Compound & Symmetry & System & Theory & Remark & Result & lab value \\
\hline
Zn2CdMgO4 & P3m1, no. 156 & - & LDA & - & mean atomic volume 12.5 Å3/atom & - \\
Ni2Ge (dinickel germanide) & P6_3/mmc, no. 194 & +3% axial strain in the [0001] direction & PBEsol & - & mean atomic volume 11.6 Å3/atom & - \\
calcite CaCO3 & R-3c & +0.75% shear strain between [1-100] and [0001] & r2SCAN & doubtful & effective mass of electrons 1.79 m₀ & - \\
SnSi2Ge3 & Imm2, no. 44 & (001) biaxial strain, ε = +2.4% & MACE-MPA-0 (machine-learned potential) & - & lowest zone-center optical phonon frequency (negative if imaginary) 74.06 1/cm & - \\
MoWZr2S8 & P3m1, no. 156 & under uniaxial strain of +1.5% in the [1-100] direction, other dimensions fixed & PBE+D3(BJ) & doubtful & DOS near EF (about ±0.4 eV) 0.159 states/eV per atom & - \\
rock-salt AgF & Fm-3m & -1.2% uniaxial strain along [001] & revPBE & - & average band velocity magnitude at EF 2.168 10⁵ m/s & - \\
SiAs2O7 & P63/m & - & PBE & - & mean atomic volume 13.4 Å3/atom & - \\
SrCaO4 & C2/m, no. 12 & - & PBEsol+D3 & - & hole effective mass mh* harmonically averaged over directions 1.231 m₀ & - \\
SnZrBa2O6 & Fm-3m, no. 225 & 6 GPa & r2SCAN & - & mean atomic volume 14.0 Å3/atom & - \\
Co4N & Pm-3m & +1.6% uniaxial strain along [111] & PBEsol & - & magnetization M 1.23 μB per atom & - \\
LiCuAg6O4 & C2 & - & PBE & doubtful: the cell's symmetry or starting geometry may have kept it from a lower structure & mean atomic volume 14.8 Å3/atom & - \\
anti-NiAs-type niobium(III) nitride & - & initialized in the NiAs-type phase & SevenNet-l3i5 (machine-learned potential) & - & mean atomic volume 11.1 Å3/atom & volume 10.55 Å³/atom (diffraction) \\
ScIn3Ga2P6 & Cm & - & PBEsol & - & computed minimum direct band gap 0.947 eV & - \\
α-aluminum orthophosphate & - & - & LDA & - & effective mass of electrons 0.51 m₀ & - \\
MoW3S3Se5 & Cm, no. 8 & +1.6% biaxial (100) strain at constant perpendicular cell length & PET-OMAD-S+D3(BJ) (machine-learned potential) & - & strain energy 7.877 meV per atom; average in-plane stress (tensile positive) 4.275 GPa & - \\
GeGaSbTe4 & - & sheet & PBE & doubtful & E_vac − EF 4.96 eV & - \\
NaLiBi2O6 & R3 & - & PW91 & doubtful: it includes the strain energy of another functional's geometry & ΔEf -1.21 eV atom⁻¹ & - \\
Zn3Cd2MgSe6 & P31m, no. 157 & under uniaxial strain of +2.4% in the [1-100] direction, other dimensions fixed & HSE06@PBE & - & computed VBM–CBM gap 2.08 eV & - \\
rocksalt lithium chloride & - & (001) biaxial strain, ε = +1% & PBE & - & mean atomic volume 17.4 Å3/atom & unstrained LiCl (Fm-3m): volume 17.00 Å³/atom (diffraction) \\
orthorhombic nickel monosilicide & Pnma, no. 62 & (001) biaxial strain, ε = +1% & GFN1-xTB (tight binding) & doubtful: it relaxed to a cell whose proportions differ from the given one's by over 8% & mean atomic volume 14.0 Å3/atom & unstrained NiSi (Pnma): volume 12.10 Å³/atom (diffraction) \\
CrGeO4 & Cmmm, no. 65 & - & SevenNet-l3i5 (machine-learned potential) & - & mean atomic volume 9.8 Å3/atom & - \\
Nb7TaN8 & Fmm2, no. 42 & - & PBE & doubtful: it includes the strain energy of another functional's geometry & ΔEf -1.16 eV atom⁻¹ & - \\
Pt2SbAs & P-6m2, no. 187 & (0001) biaxial strain, ε = -2% & r2SCAN & doubtful: the average over energy may be far from the value at the Fermi level itself, and can even change the other way & DOS near EF (about ±0.2 eV) 0.471 states/eV per atom & - \\
ZnTe (zinc telluride) & - & +2.4% biaxial (001) strain at constant perpendicular cell length & Stillinger-Weber (force field) & - & lowest zone-center optical phonon frequency (negative if imaginary) 266.6 1/cm & - \\
Cu3InO2 & Pmma, no. 51 & - & revPBE & - & computed VBM–CBM gap 0.00 eV & - \\
CdSnSb2 & R3m & +1.5% uniaxial strain along [1-100] & r2SCAN & - & DOS near EF (about ±0.2 eV) 0.174 states/eV per atom; average band velocity magnitude at EF 4.332 10⁵ m/s & - \\
Pb3C2Ge & P6_3mc, no. 186 & - & rev-vdW-DF2 & - & density ρ 8.584 g cm⁻³; average distance from each atom to its closest neighbor 2.395 Å; cell parameter a 3.953 Å; cell parameter along the c axis 20.53 Å; first-shell ⟨d⟩ at the Pb site 2.370 Å & - \\
β-tridymite silicon(IV) oxide & P6_3/mmc, no. 194 & - & HSE06 & - & computed minimum direct band gap 7.106 eV & SiO2 (P42/mnm): optical gap 8.75 eV (single crystal, 290 K, optical absorption threshold) \\
Al3Ga3Sb5P & P3m1, no. 156 & - & PBE & - & density ρ 4.499 g cm⁻³; average distance from each atom to its closest neighbor 2.613 Å; cell parameter a 4.313 Å; cell parameter along the c axis 21.30 Å; average nearest-neighbor distance at the 4-coordinate Sb site 2.673 Å & - \\
Hg3SSeTe & P3m1 & - & PBE & - & mean atomic volume 31.5 Å3/atom & - \\
TiLaO2Se & P4/mmm, no. 123 & keeping the LaTiO2S lattice & PBE & - & computed VBM–CBM gap 0.00 eV & - \\
HfTiNb2O8 & I-42m & - & MACE-MPA-0 (machine-learned potential) & - & mean atomic volume 11.0 Å3/atom & - \\